compound	space group	system	lab value	functional	remark	result
YNbO4	Cmmm	at 5 GPa	YNbO4 (C2/c) at ambient pressure: band gap = 4.4 eV (transmittance)	DFT-PBEsol	-	calculated minimum direct band gap 2.422 eV
RuB2	Pmmn	-0.8% uniaxial strain along [100]	-	DFT-PBEsol	-	maximum first-shell bond length around boron 1.868 Å; mean lateral strain ε_lat 0.181 %
Al3In	I4/mmm	+2% biaxial strain in the (001) plane	-	DFT-r2SCAN	doubtful: the k-mesh, or the interpolation on it, may be too coarse; without LO-TO splitting	highest Γ-point phonon frequency 263 cm-1
Rb2CuCl4	Cmce, #64	(001) biaxial strain, ε∥ = +2%, ε⊥ = 0	-	DFT-PBEsol	-	net magnetization 0.14 Bohr magnetons per atom
InGaPAs	R3m, #160	biaxially strained by +0.5% in the (0001) plane	-	GFN1-xTB (tight binding)	-	strain energy per atom 0.430 meV/atom; mean in-plane stress σ∥ (positive = tensile) 0.562 GPa
HfVO4	I-4m2, #119	-	-	MACE-MPA-0 (machine-learned potential)	without LO-TO splitting	highest Γ-point phonon frequency 586 cm-1
CoNi3Ge4	Pm, #6	-	-	WC	-	DOS near EF (about ±0.2 eV) 0.332 states/eV per atom
ordered Sn0.5Si0.5O2	P-42_1m, #113	-	-	rigid-ion Morse (force field)	-	VRH shear modulus G 122.0 GPa; Young's modulus (Voigt–Reuss–Hill average) 314.7 GPa; elastic modulus C11 377.4 GPa; elastic modulus C12 169.2 GPa; elastic modulus C13 160.6 GPa; elastic modulus C33 535.3 GPa
PbHgTe2	P4/mmm	on the lattice of CdHgTe2	-	MACE-MPA-0 (machine-learned potential)	-	elastic modulus C44 8.28 GPa; Hill-averaged Poisson ratio 0.372
ordered ZnS0.5Te0.5	R3m, #160	-	-	DFT-r2SCAN	-	softest optical mode frequency at q = 0 (negative if unstable) 54.84 cm-1
ZnSiN2	R3m	-	-	CHGNet 0.3.0+D3(BJ) (machine-learned potential)	-	mean atomic volume 10.5 Å^3/atom
WC-type NbN	-	biaxially strained by -1.5% in the (0001) plane	-	LAK	-	DOS near EF (about ±0.2 eV) 0.055 states/eV per atom; strain energy per atom 11.46 meV/atom; mean in-plane stress σ∥ (positive = tensile) -11.78 GPa
BP	R-3m, #166	-	BP (zinc blende, F-43m): highest zone-centre phonon = 794 cm⁻¹ (300 K, Raman scattering)	DFT-PBE	without LO-TO splitting	highest Γ-point phonon frequency 830 cm-1
InSb3Te6	-	sheet	-	r²SCAN+D4	doubtful	VBM depth below vacuum 4.97 eV
In4Te2SeS	P3m1, #156	applied [0001]–[1-100] shear of +6.75%	-	PBE+D3(BJ)	-	average nearest-neighbor distance ⟨dNN⟩ 2.725 Å; minimum first-shell distance around S 2.606 Å; maximum first-shell bond length around sulfur 2.608 Å
ordered Mg0.5Zn0.5O	Pm, #6	-	-	DFT-PBE	-	cell length a 5.259 Å; b 3.040 Å; c 7.427 Å; crystallographic density Dx 5.105 g/cm^3; average nearest-neighbor distance ⟨dNN⟩ 2.129 Å; ∠(a, c) of the conventional cell 90.02 degrees
TiN	P-6m2, #187	cell parameters taken from WN	-	DFT-PBE	-	DOS near EF (about ±0.2 eV) 0.503 states/eV per atom; average electron speed at the Fermi level 2.860 10⁵ m/s; spin polarization near EF 31.81 %; largest atomic spin magnetic moment 0.473 Bohr magnetons
VNi2	I4/mmm, #139	-	VNi2 (Immm): volume = 11.57 Å³/atom (diffraction)	DFT-PBE	-	mean atomic volume 11.6 Å^3/atom
Hf2Zr2S3Se5	P3m1	+1% biaxial strain in the (0001) plane	-	PW91	doubtful: the gap is so narrow that the bands may be inverted	electron band mass 0.47 m_e
RuFe3Pb4	R3, #146	-	-	PET-OMat-S (machine-learned potential)	-	softest optical mode frequency at q = 0 (negative if unstable) 45.07 cm-1
CrNbN2	P4/mmm, #123	-	-	DFT-r2SCAN	-	net magnetization 0.63 Bohr magnetons per atom
PdCo5	P-6m2, #187	biaxially strained by +1.2% in the (11-20) plane	-	DFT-PBE	-	cell length a 2.587 Å; c 12.45 Å; crystallographic density Dx 9.328 g/cm^3; average nearest-neighbor distance ⟨dNN⟩ 2.477 Å; minimum first-shell distance around Pd 2.546 Å; maximum first-shell bond length around palladium 2.702 Å
Al2NP	P3m1	-	-	DFT-r2SCAN	-	bulk modulus 122 GPa
MgIr4O8	R3m	-	-	DFT-PBEsol	-	crystallographic density Dx 9.675 g/cm^3; average nearest-neighbor distance ⟨dNN⟩ 2.009 Å; cell length a 6.205 Å; c 14.22 Å; mean radius of the first coordination shell around the iridium site 2.029 Å